Simulation summary

Crystal & Space group & expt. & Method & Volume per atom [Å3/atom] \\
\hline
PdSn2 & I41/acd & volume = 21.37 Å³/atom (diffraction) & DFT-r2SCAN & 21.8 \\